First-principles data

| compound | symmetry | case | method | remark | result | measured |
|---|---|---|---|---|---|---|
| ScAlO3 | R3c | - | rigid-ion Morse (force field) | - | average volume per atom 10.0 A^3/atom | ScAlO3 (Pnma): volume = 9.30 Å³/atom (283 K, diffraction) |
| AlGa$_{2}$In$_{2}$As$_{5}$ | R3m, rhombohedral | - | PET-MAD-S 1.6 (machine-learned potential) | without LO-TO splitting | top zone-centre optical mode 370 cm-1 | - |
| TiZrN(100) surface | Pmn2$_{1}$, orthorhombic | 6.4 Å thick film | GGA-PBE | - | D(E) averaged from about 0.2 eV below to about 0.2 eV above E$_{F}$ 1.031 states/eV per atom | - |
| Fe | Fm-3m, cubic | neutral vacancy, 27-atom cell, chemical potentials of the pure elements | GGA-PBEsol | doubtful | ΔE$_{f}$ 2.31 eV | Fe (bcc, Im-3m): vacancy formation energy = 1.54 eV (paramagnetic) |
| Sn2SSe3 | Pm | - | PBE+D3(BJ) | - | lattice constant a 5.959 Å; unit-cell parameter b 3.800 Å; length of lattice vector c 6.572 Å; ρ 5.649 g/cm³; ⟨d$_{NN}$⟩ 2.667 Å; β (conventional cell) 90.01 deg | - |
| GaInSe$_{2}$ | P-3m1, trigonal | ultrathin sheet, 4-layer slab | PBE+D3(BJ) | - | energy of cleavage 0.31 J m⁻² | - |
| 4H-SiC(10-10) surface | - | 8.0-Å-thick slab passivated with hydrogen | HSE06@PBE | - | ionization potential 5.65 eV | - |
| Ge5SiN8 | I-4 | neutral N vacancy (next to 2 Ge and 1 Si), 28-atom cell | r²SCAN | - | mean radial displacement of the defect's first coordination shell (positive outward) -0.046 Å; largest displacement of a host atom 0.208 Å | - |
| InScLa$_{2}$O$_{6}$(010) surface | P2$_{1}$/c, monoclinic | 8.8 Å thick film | GGA-PBEsol | - | CBM depth below vacuum 2.93 eV | - |
| WTe$_{2}$ | - | ultrathin sheet | HSE06@PBE | - | CBM depth below vacuum 3.09 eV | - |
| CuSrSb | P6$_{3}$/mmc, hexagonal | strontium-site scandium, doped with 25% scandium | WC | - | D(E) averaged from about 0.4 eV below to about 0.4 eV above E$_{F}$ 0.342 states/eV per atom | - |
| Ge$_{7}$Si | Amm2, orthorhombic | neutral germanium antisite on the silicon site, supercell of 32 atoms | HSE06@PBE | - | calculated largest energy gap near the Fermi level 0.711 eV; calculated occupied-unoccupied gap 0.711 eV | - |
| ZrHfC$_{2}$ | Pmmn, orthorhombic | neutral missing zirconium atom, 32-atom cell, chemical potentials of the pure elements | PET-OMAD-S (machine-learned potential) | - | ΔE$_{f}$ 9.21 eV | - |
| RhCoAs | Pnma | (010) surface, 7.6 Å film | GGA-PBE | - | E$_{surf}$ 1.50 J m⁻² | - |
| SnGe3 | P-4m2 | - | GGA-PBE | - | ρ 5.196 g/cm³; ⟨d$_{NN}$⟩ 2.566 Å; lattice constant a 4.231 Å; length of lattice vector c 6.009 Å; average nearest-neighbor distance around Ge (CN = 4) 2.576 Å; average nearest-neighbor distance around Sn (CN = 4) 2.656 Å | - |
| 4H-SnSe$_{2}$ | - | ultrathin sheet, 2-layer slab | RPBE+D3 | - | CBM depth below vacuum 5.18 eV | SnSe2 (P-3m1): electron affinity = 5.18 eV (n-type) |
| RhCo2 | P-3m1 | (10-10) surface, 11.3 Å film | GGA-PBE | - | E$_{surf}$ 2.21 J m⁻² | - |
| 1T-TaS2 | P-3m1 | sheet, 3 layers | PBE+D3(BJ) | - | workfunction 5.10 eV | TaS2 (P-3m1): work function = 5.2 eV |
| GaCl$_{2}$(001) surface | Pnna, orthorhombic | 14.2 Å thick film | r²SCAN | - | CBM depth below vacuum 3.06 eV | - |
| GaInNSb(11-20) surface | R3m, rhombohedral | 3.9 Å thick film | SevenNet-l3i5 (machine-learned potential) | - | E$_{surf}$ 0.22 J m⁻² | - |
| Pt$_{2}$GeSi(100) surface | Pmma, orthorhombic | 7.5 Å thick film | GGA-PBEsol | doubtful: it includes the strain energy of another functional's geometry | E$_{surf}$ 1.02 J m⁻² | - |
| Al$_{4}$Ba | I4/mmm, tetragonal | aluminum-site germanium (5-fold site), 1-in-20 doping, with +1.5% equibiaxial strain parallel to (001) | LAK | doubtful: it includes the strain energy of another functional's geometry | substitution energy E$_{sub}$ 0.03 eV | - |
| SnAl$_{4}$SiO$_{10}$ | Amm2, orthorhombic | - | rigid-ion Morse (force field) | doubtful: it relaxed to a cell whose proportions differ from the given one's by over 8% | Debye temperature Θ$_{D}$ from the average sound velocity 647.2 K | - |
| MoSTe | P3m1, trigonal | ultrathin sheet, 1L nanosheet | DFT-LDA | - | calculated electronic band gap 1.17 eV | - |
| chalcopyrite ZnSnP2 | I-42d | (110) surface, 6.0 Å film | GGA-PBEsol | - | ⟨d$_{NN}$⟩ 2.380 Å; film thickness (nucleus to nucleus) 4.420 Å; closest atom–atom distance 2.321 Å | - |
| Al$_{3}$GaSb$_{3}$Bi | Pmm2, orthorhombic | neutral antimony antisite on the bismuth site, supercell of 32 atoms | GGA-PBEsol | - | mean radial displacement of the defect's first coordination shell (positive outward) -0.055 Å; largest displacement of a host atom 0.056 Å | - |
| GeSiO$_{4}$ | P2$_{1}$2$_{1}$2, orthorhombic | - | HSE06@PBE | - | calculated E$_{g}$^dir 4.776 eV | - |
| Al2GaB3N3P3 | P31m | (10-10) surface, 4.8 Å film | CHGNet 0.3.0 (machine-learned potential) | - | E$_{surf}$ 0.59 J m⁻² | - |
| In3Te4 | Fd-3m | neutral C interstitial, 28-atom cell | r²SCAN | doubtful: the cells may differ in a second way, such as a distortion that only some of them made, so their differences needn't come from the stated change | largest displacement of a host atom 2.699 Å | - |
| Ga$_{2}$InAu$_{2}$(0001) surface | P6$_{3}$/mmc, hexagonal | 6.4 Å thick film | DFT-LDA | doubtful: it includes the strain energy of another functional's geometry | E$_{surf}$ 0.96 J m⁻² | - |
| Al$_{4}$Ni$_{3}$ | C2/m, monoclinic | - | MEAM (force field) | doubtful: it relaxed to a cell whose proportions differ from the given one's by over 8% | average volume per atom 12.7 A^3/atom | - |
| VIrO4 | Cmmm | - | DFT-LDA | - | lattice constant a 6.341 Å; unit-cell parameter b 6.357 Å; length of lattice vector c 2.966 Å; ρ 8.533 g/cm³; ⟨d$_{NN}$⟩ 1.903 Å; closest atom–atom distance 1.874 Å | - |